Calculated properties

At the r²SCAN level, ScY₄N₅ (space group No. 87) (using the ScIn₄N₅ cell parameters) shows a lowest Γ-point phonon frequency excluding acoustic modes (imaginary reported as negative) of 144.6 1/cm.

At the r²SCAN level, ordered BeMgSe₁.₅Te₀.₅ (space group No. 160) shows a lowest Γ-point phonon frequency excluding acoustic modes (imaginary reported as negative) of 29.18 1/cm, an average ε∞ of 5.238 and a n_avg (long-wavelength limit, mean over directions) of 2.289.

At the HSEsol level, YZn₂AlSi (space group No. 44) shows a bulk modulus B of 94 GPa.

According to r²SCAN, ordered In₀.₅Ga₀.₅P₀.₅As₀.₅ (space group No. 160) (-4.5% (0001) biaxial strain) has a lowest Γ-point phonon frequency excluding acoustic modes (imaginary reported as negative) of 40.89 1/cm.

According to PBEsol, ordered Mg₀.₂₅Cd₀.₇₅O (space group No. 47) has a cell volume per atom of 12.3 Å³ per atom.

At the HSE03+SOC level, Sn₃HfO₈ (space group No. 12) (using the Sn₃GeO₈ cell parameters) shows a calculated lowest direct bandgap of 4.431 eV.

At the r²SCAN+D3(BJ) level, Ca₂Sn₃O₈ (space group No. 12) shows a calculated band gap of 3.28 eV.

At the PBEsol level, Ga4GeAs2Se (space group I-42m) (on the lattice of Ga4GeSb2Se) shows a lowest Γ-point phonon frequency excluding acoustic modes (imaginary reported as negative) of 74.11 1/cm.

According to PBE0, Ga₂Al₂B₃P₇ (space group No. 44) has a cell volume per atom of 16.2 Å³ per atom.

According to PET-OMat-S (machine-learned potential), BaCa₃Pd (space group No. 107) has a bulk modulus B of 18 GPa.

At the LDA level, Bi4Se2S (space group R-3m) (at 4.5 GPa) shows a cell volume per atom of 26.3 Å³ per atom.

According to RPA@r²SCAN, MoB3 (space group R-3m) has a formation energy from the elements of -0.30 eV per atom.

At the LDA level, Ni5Al3 (space group Im-3m) shows a density of electronic states g(E) within roughly 0.2 eV on either side of the Fermi level of 0.546 states/eV per atom.

At the TM level, Ti (space group No. 223) (remark: doubtful) shows a cell volume per atom of 17.4 Å³ per atom. In experiments on Ti (P63/mmc), the volume is 17.64 Å³/atom (diffraction).

At the PBEsol level, hexagonal Mn₃Sn (space group No. 194) shows a density of electronic states g(E) within roughly 0.2 eV on either side of the Fermi level of 1.051 states/eV per atom, a spin polarization P close to the Fermi level of 25.17 % and a highest spin magnetic moment among all atomic sites of 1.644 Bohr magnetons. Measurements on it find an ordered moment of 3 μB (hexagonal, AB-stacked breathing kagome, for Mn, neutron diffraction).

At the PBEsol level, TiNi₂Al₃ (space group No. 123) (using the CoNi₂Al₃ cell parameters) shows a density of electronic states g(E) within roughly 0.2 eV on either side of the Fermi level of 0.453 states/eV per atom.

According to PBEsol, Sr₂LaYAg₂Se₆ (space group No. 8) (remark: doubtful) has an average ε∞ of 8.186 and a n_avg (long-wavelength limit, mean over directions) of 2.861.

According to SCAN, TiBiS₂ (space group No. 187) ([11-20]–[0001] shear strain: +1.8%) has a density of electronic states g(E) within roughly 0.2 eV on either side of the Fermi level of 0.275 states/eV per atom, a spin polarization P close to the Fermi level of 7.77 % and a highest spin magnetic moment among all atomic sites of 0.697 Bohr magnetons.

According to PBEsol+DMFT, Ca₂CrO₄ (space group No. 139) has a largest long-lived d-shell local moment in the paramagnetic state of 1.692 Bohr magnetons, a max. d-shell μ_inst of 2.253 Bohr magnetons and an effective mass enhancement of 3.428.

According to SevenNet-l3i5+D3(BJ) (machine-learned potential), Cu2GaBSe4 (space group I-4) has a lowest Γ-point phonon frequency excluding acoustic modes (imaginary reported as negative) of 51.67 1/cm.

At the LDA level, PdCu4Sb (space group F-43m) shows a cell volume per atom of 13.2 Å³ per atom.

At the PBEsol level, Ca₄TeSI₂ (space group No. 10) shows a density of electronic states g(E) within roughly 0.4 eV on either side of the Fermi level of 0.461 states/eV per atom.

At the mBEEF level, Ni₂CuAl (space group No. 139) shows a density of electronic states g(E) within roughly 0.2 eV on either side of the Fermi level of 0.307 states/eV per atom and a mean magnitude of the group velocity on the Fermi surface of 7.063 10⁵ m/s.

According to LDA, BeAl₂Te₃Se (space group No. 1) has a cell volume per atom of 26.0 Å³ per atom.